Simulation summary

Calculations on the (110) surface plane of pyrochlore samarium stannate with DFT (r2SCAN) (remark: 4f levels left out) yield a semilocal electron affinity of 2.28 eV and a semilocal ionisation energy of 5.88 eV. Calculations on the (10-13) surface of HfCuGa in P63/mmc with DFT (r2SCAN) yield a surface energy of 1.83 J/m². With DFT (r2SCAN), we obtain for orthorhombic BaMgTe₂ in Pnma a bulk modulus of 27 GPa. With G0W0 with spin-orbit coupling, we obtain for orthorhombic potassium pentachloronitrosylruthenate(II) in Pnma a calculated band gap of 4.28 eV. Calculations on orthorhombic NaPr(CO₃)₂ in Pmc2₁ with DFT (r2SCAN) yield a formation energy of -2.29 eV per atom. With r2SCANh, we obtain for triclinic Sr₁₆Ge₇RuO₃₂ in P1 a density of 5.04 g/cm³ and an energy above competing phases of 28 meV/atom. With DFT (r2SCAN), we obtain for the (041) surface plane of orthorhombic Li₂Ag₅Cd in Pbam a work function of 4.05 eV. With DFT (r2SCAN), we obtain for monoclinic Pd₆B in C2/c a shear modulus of 42 GPa and a Young's modulus of 116 GPa. With hybrid DFT (HSE06), we obtain for monoclinic gallium tantalate in C2/m a calculated least direct gap of 6.12 eV. With hybrid DFT (HSE06), we obtain for monoclinic NaTaSiO₅ in C2/c a calculated least direct gap of 5.52 eV and a calculated band gap with spin-orbit coupling of 5.44 eV. Calculations on pyrochlore erbium hafnate with hybrid DFT (HSE06) (remark: 4f levels left out) yield a calculated band gap of 4.44 eV. Calculations on the (310) surface plane of cubic Li₈Ag₅ in I4̄3m with DFT (r2SCAN) yield a surface energy of 0.70 J/m². With a fit to the RPA's screening (on r2SCAN's bands), we obtain for BeTe in F-43m an inverse range of the screening of 1.21 Å⁻¹. With hybrid DFT (HSE06), we obtain for Hf(CN2)2 in Pbcn a calculated band gap of 4.12 eV. With r2SCAN+U, we obtain for cubic Ga₃VO₆ in Ia3̄ a formation energy of -2.22 eV per atom. With r2SCAN+rVV10, we obtain for the (021) surface plane of α-NbPt₃ a surface energy of 2.53 J/m². Calculations on a neutral vacant Sr site (Va_Sr) in monoclinic Sr₅Ag₂ in C2/c (Sr-rich) with DFT (r2SCAN) yield a formation energy of 1.19 eV. With DFT (r2SCAN), we obtain for orthorhombic HfMnGe₂ in Pbam a shear modulus of 82 GPa and a Young's modulus of 198 GPa. With DD-RSH-CAM, we obtain for NaLa2TaO6 in P21/c a calculated band gap by DD-RSH-CAM of 6.98 eV. With the study of a defect (r2SCAN, along one configuration coordinate), we obtain for substitutional N on the O site (N_O) in hexagonal BaGa(BO₃)F₂ in P6₃/m a defect's Huang-Rhys factor of 18.8 and a room-temperature width of the acceptor's emission band of 0.851 eV. Calculations on orthorhombic Zr₄GaN₂ in Cmcm with r2SCAN+rVV10 yield an elongation of the equilibrium shape of 1.07, a flatness of the equilibrium shape of 1.034, a share of the equilibrium shape on its main form of face of 37 %, a mean surface energy of the equilibrium shape of 2.15 J/m², a formation energy of a 5 nm particle of -1.153 eV per atom and a sphericity of the equilibrium shape of 0.94. Calculations on tetragonal niobium tetrafluoride in I4/mmm with r2SCAN+rVV10 yield an exfoliation energy of 28.0 meV/Å² and an exfoliation energy without the dispersion term of 14.34 meV/Å². Calculations on substitutional F on the O site (F_O) in orthorhombic tin(II) metaphosphate in Pbca with the study of a defect in HSE06 (in r2SCAN+rVV10's lattice) yield a defect's acceptor level by HSE06, above the valence-band top of 2.09 eV. With DFT (r2SCAN), we obtain for orthorhombic Pd₄GaSi in Pnma a shear modulus of 44 GPa and a Young's modulus of 121 GPa. Calculations on trigonal MgZn₂As₂ in P3̄m1 with hybrid DFT (HSE06) yield a calculated least direct gap of 1.56 eV and a calculated band gap with spin-orbit coupling of 0.58 eV. With DFT (r2SCAN), we obtain for the (11-21) surface of NiPdSi in P-62m (remark: on the NiSi side of (11−21), C next to Ni, O to Si) a barrier to splitting adsorbed CO2 in r2SCAN of 0.26 eV. With DFT (r2SCAN), we obtain for orthorhombic Y₂Ni₄Ga₃ in Cmce a density of 7.43 g/cm³, an energy above competing phases of 51 meV/atom, a cohesive energy of 4.47 eV/atom and a states at Fermi level of 0.54 per eV per atom. With DFT (r2SCAN), we obtain for hexagonal PrNi₂Pt₃ in P6/mmm a formation energy of -0.67 eV per atom. With DFT (r2SCAN), we obtain for the (001) surface plane of orthorhombic HfVTc in Imma a surface energy of 2.92 J/m². With an estimate of Ce³⁺'s light (PBEsol ΔSCF and a learned potential's force constants), we obtain for tetragonal YOF in P4/nmm an estimated Stokes shift of Ce³⁺ of 0.09 eV and an estimated width of each of Ce³⁺'s two emission bands at 300 K of 131 meV. With DD-RSH-CAM with spin-orbit coupling, we obtain for cubic perovskite STO a calculated excess of the least direct gap over the band gap by DD-RSH-CAM of 0.41 eV. Calculations on orthorhombic TlO(OH) in Pnma with DFT (r2SCAN) yield a hole self-trapping energy of 0.17 eV and a depth of the self-trapped hole's level of 0.95 eV.